DFT results

half-Heusler LiZnN was studied in revPBE+D3, where its cell parameter a equals 4.819 Å. As measured, it has a = 4.877 Å (fluorite type).
KEuSiS4 in P21, no. 4 was studied in r²SCAN+rVV10, where its cell parameter a equals 6.516 Å, its b-axis length equals 6.641 Å, its c equals 8.482 Å and its crystallographic angle β equals 107.75 °.
NaBO2 in R-3c was studied in HSE06+D3, where its cell parameter a equals 11.792 Å and its c equals 6.256 Å. In the lab, it shows a = 11.94, c = 6.49 Å.
Within PBE0, CdSc2S4 thiospinel is found to have a cell parameter a of 10.770 Å. Experiment gives it a = 10.733 Å (spinel).
Within DFT (r2SCAN), avicennite (Tl2O3) is found to have a cell parameter a of 10.612 Å. As measured, it has a = 10.59 Å (D5_3 (bixbyite type), diffraction).
Within r²SCAN+D4, La3LuSe6 in Pnnm, no. 58 is found to have a cell parameter a of 14.710 Å, a b-axis length of 17.695 Å and a c of 4.172 Å. Measurements on it find a = 14.62, b = 17.574, c = 4.154 Å (single crystal, 193 K, single-crystal X-ray diffraction, on the paper's own axes).
B2 TiCo in Pm-3m was studied in vdW-DF2, where its cell parameter a equals 3.038 Å. When it is measured, a = 2.993 Å (B2).
OsSe2 in Pa-3, no. 205 was studied in LAK, where its cell parameter a equals 6.045 Å. As measured, it has a = 5.945 Å (pyrite type).